DFT results

Xe (xenon) (space group No. 194), at 3 GPa by rVV10 (remark: without LO-TO splitting) -> highest Γ-point phonon frequency 95 cm^-1
GeMg<sub>2</sub>Rh<sub>4</sub>Zr (space group No. 123) by MACE-MPA-0 (machine-learned potential) (remark: without LO-TO splitting) -> highest Γ-point phonon frequency 326 cm^-1
Co<sub>8</sub>W (space group No. 139) by MACE-MPA-0 (machine-learned potential) (remark: without LO-TO splitting) -> highest Γ-point phonon frequency 242 cm^-1
CsH (caesium hydride) (space group No. 221) by PBEsol (remark: without LO-TO splitting) -> highest Γ-point phonon frequency 364 cm^-1
AgGa<sub>5</sub>Ru<sub>4</sub> (space group No. 123) by PET-MAD-S 1.6 (machine-learned potential) (remark: without LO-TO splitting) -> highest Γ-point phonon frequency 234 cm^-1
Ga<sub>2</sub>NTi<sub>6</sub> (space group No. 225) by MACE-MPA-0 (machine-learned potential) (remark: without LO-TO splitting) -> highest Γ-point phonon frequency 372 cm^-1
N<sub>3</sub>Nb<sub>3</sub>Ti (space group No. 71) by SevenNet-l3i5 (machine-learned potential) (remark: without LO-TO splitting) -> highest Γ-point phonon frequency 533 cm^-1
Au2Ga (space group Fm-3m) by AM05 (remark: without LO-TO splitting) -> highest Γ-point phonon frequency 177 cm^-1
As<sub>2</sub>CdCs<sub>2</sub>Zn (space group No. 115) by PET-OMat-S (machine-learned potential) (remark: without LO-TO splitting) -> highest Γ-point phonon frequency 172 cm^-1
F<sub>4</sub>Gd<sub>3</sub>Te<sub>2</sub> (space group No. 139) by r2SCAN (remark: without LO-TO splitting) -> highest Γ-point phonon frequency 338 cm^-1
Mo<sub>6</sub>Nb<sub>5</sub>Ta (space group No. 71) by SevenNet-0 (machine-learned potential) (remark: without LO-TO splitting) -> highest Γ-point phonon frequency 211 cm^-1
CdCu<sub>4</sub>Ti (space group No. 216) by MACE-MPA-0 (machine-learned potential) (remark: without LO-TO splitting) -> highest Γ-point phonon frequency 297 cm^-1
As<sub>8</sub>AuPt<sub>3</sub> (space group No. 148) by PET-MAD-S 1.6 (machine-learned potential) (remark: without LO-TO splitting) -> highest Γ-point phonon frequency 272 cm^-1
F<sub>3</sub>K<sub>3</sub>O<sub>3</sub>Te (space group No. 146) by PBEsol (remark: without LO-TO splitting) -> highest Γ-point phonon frequency 763 cm^-1
Sb5Se2 (space group I4/mmm) by rVV10 (remark: without LO-TO splitting) -> highest Γ-point phonon frequency 147 cm^-1
Ge<sub>5</sub>S<sub>5</sub>SeSn (space group No. 6) by PET-OMat-S (machine-learned potential) (remark: without LO-TO splitting) -> highest Γ-point phonon frequency 263 cm^-1
La4PbAsTe2 (space group P2/m) by MACE-MPA-0 (machine-learned potential) (remark: without LO-TO splitting) -> highest Γ-point phonon frequency 136 cm^-1
AlGaTe<sub>3</sub> (space group No. 25) by PET-OMAD-S (machine-learned potential) (remark: without LO-TO splitting) -> highest Γ-point phonon frequency 357 cm^-1
ordered CaSe<sub>0.25</sub>Te<sub>0.75</sub> (space group No. 65) by r2SCAN (remark: without LO-TO splitting) -> highest Γ-point phonon frequency 242 cm^-1
BeCd3Te3S (space group R3m) by PET-OMAD-S (machine-learned potential) (remark: without LO-TO splitting) -> highest Γ-point phonon frequency 475 cm^-1
Bi<sub>2</sub>N<sub>2</sub>O<sub>2</sub>Si (space group No. 164) by MACE-MPA-0 (machine-learned potential) (remark: without LO-TO splitting) -> highest Γ-point phonon frequency 1087 cm^-1
CO2 (space group P21/c) by r2SCAN (remark: without LO-TO splitting) -> highest Γ-point phonon frequency 1422 cm^-1; vs observed: CO2 (alpha-CO2 (cubic), Pa-3): highest zone-centre phonon = 2344 cm⁻¹ (film, 65 K, infrared transmission spectroscopy)
Au<sub>4</sub>CoCuNi<sub>2</sub> (space group No. 99) by PBEsol (remark: without LO-TO splitting) -> highest Γ-point phonon frequency 230 cm^-1
FeH<sub>6</sub>NaRb<sub>2</sub> (space group No. 164) by BEEF-vdW (remark: without LO-TO splitting) -> highest Γ-point phonon frequency 1550 cm^-1